Simulation summary

When CrFeIr₂ (#10) (2:2 superlattice) is calculated with SevenNet-0 (machine-learned potential), the volume per atom is 13.0 Å³ per atom.
When LiTlCl4 (C2/m) is calculated with PET-OMat-S+D3(BJ) (machine-learned potential), the incompressibility is 18 GPa.
We ran r2SCAN+D3(BJ) on Ti4AlGaO2 (P-3m1) (2 + 2 superlattice) and found that its formation energy from the elements is -1.64 eV per atom.
We ran PBEsol+DMFT on K₂AlRhSeS₃ (#8) (2:2 superlattice) and found that its largest long-lived d-shell local moment in the paramagnetic state is 0.047 μB and its largest instantaneous d-electron local moment is 1.157 μB.
We ran r2SCAN+D3(BJ)-ATM on AuSn4Sb (R-3m) and found that its formation energy from the elements is 0.06 eV per atom.
When MnFePt₂Ni₄ (#115) (1:1 superlattice) is calculated with PBEsol, the net magnetic moment μ is 1.02 μB/atom.
We ran HSEsol on SrCaPd₂Ga (#3) (2:2 superlattice) and found that its mean density of states in a window of roughly ±0.4 eV centred on E_F is 0.395 states/eV per atom.
When FeReAu₂Ga₄ (#25) (1:1 superlattice) is calculated with r2SCAN, the mean density of states in a window of roughly ±0.4 eV centred on E_F is 0.490 states/eV per atom, the spin polarization around the Fermi energy is -29.51 % and the largest on-site spin moment is 2.759 μB.
We ran PBEsol on TaNbCr₃Co (#13) (2:2 superlattice) and found that its volume per atom is 13.1 Å³ per atom.
We ran MACE-MPA-0 (machine-learned potential) on Pb₂CdSnS₄ (#10) and found that its volume per atom is 24.8 Å³ per atom.
We ran rev-vdW-DF2 on TaTe2 (P-6m2) (remark: doubtful: it includes the strain energy of another functional's geometry) and found that its formation energy from the elements is -0.28 eV per atom.
We ran PBEsol on B19 TiAu and found that its longitudinal wave speed c_L in a polycrystal is 4.295 km/s, its transverse elastic wave velocity in the polycrystal is 2.131 km/s and its elastic-constant Debye temperature T_D is 281.2 K.
When Nb₂Fe (#140) is calculated with PBEsol, the calculated E_gap is 0.00 eV.
We ran r2SCAN+rVV10 on Hf3Ru2Ir (P4/mmm) and found that its mean density of states in a window of roughly ±0.4 eV centred on E_F is 0.531 states/eV per atom.
We ran vdW-DF3-opt2 on TiRu (P4/nmm) and found that its mean density of states in a window of roughly ±0.4 eV centred on E_F is 0.870 states/eV per atom.
We ran MACE-MPA-0 (machine-learned potential) on NbWIr₆ (#187) (1:1 superlattice) and found that its Voigt–Reuss–Hill shear modulus is 190.9 GPa, its polycrystalline Young's modulus (Hill) is 492.6 GPa, its highest phonon frequency at q = 0 for the cell used in the calculation is 199.7 cm-1, its Voigt-Reuss-Hill Poisson ratio ν_VRH is 0.290, its longitudinal wave speed c_L in a polycrystal is 5.696 km/s and its transverse elastic wave velocity in the polycrystal is 3.096 km/s.
We ran r2SCAN on Zr₄RuRh₃ (#38) and found that its calculated E_gap is 0.00 eV.
We ran LDA on niobium monosulfide (NbS) (#187) and found that its volume per atom is 14.8 Å³ per atom. As measured, it has a volume of 15.55 Å³/atom (diffraction).
When IrSnPb (P4/nmm) (1 + 1 superlattice) is calculated with PET-OMAD-S (machine-learned potential), the incompressibility is 100 GPa.
We ran HSE06 on ordered CuCNSe₀.₅S₀.₅ (#6) (1:1 superlattice) and found that its volume per atom is 19.2 Å³ per atom.
We ran PBEsol on CaCuBi (#216) and found that its incompressibility is 55 GPa.
We ran r2SCAN on full-Heusler FeCo₂Al and found that its net magnetic moment μ is 1.25 μB/atom. In the lab, it shows a saturation moment per atom of 1.317 μB.
When Ba₂CoGe (#160) is calculated with PBEsol, the formation energy from the elements is -0.24 eV per atom.
We ran N12-SX on a 2D sheet of nickel(II) telluride (NiTe) and found that its calculated E_gap is 0.00 eV.
When UPS (#129) is calculated with PBEsol, the volume per atom is 17.9 Å³ per atom. Experimentally, it has a volume of 19.34 Å³/atom (diffraction).
We ran PBEsol on ordered TaMo₁.₅W₁.₅ (#59) (2:2 superlattice) and found that its formation energy from the elements is -0.10 eV per atom.
When NiAuAg₂ (#160) is calculated with r2SCAN, the volume per atom is 15.8 Å³ per atom.
We ran PBEsol on ordered Hf₂CrZn₀.₅Cd₀.₅ (#47) (1:1 superlattice) and found that its calculated E_gap is 0.00 eV.
When Sr₃Pb₃Sn₂O₂ (#166) (1:1 superlattice) is calculated with HISS, the elastic-constant Debye temperature T_D is 223.7 K.
When a 2D sheet of ordered Ga₀.₅Al₀.₅Se₀.₅S₀.₅ (parallel bilayer, Se-on-S stacking) is calculated with PBEsol+D3(BJ), the calculated E_gap is 1.37 eV.
When B2 CoFe is calculated with PBEsol, the formation energy from the elements is -0.03 eV per atom.
We ran PET-OMat-S (machine-learned potential) on LaScAg₂Cd₂P₄ (#156) (2:2 superlattice) and found that its volume per atom is 21.1 Å³ per atom.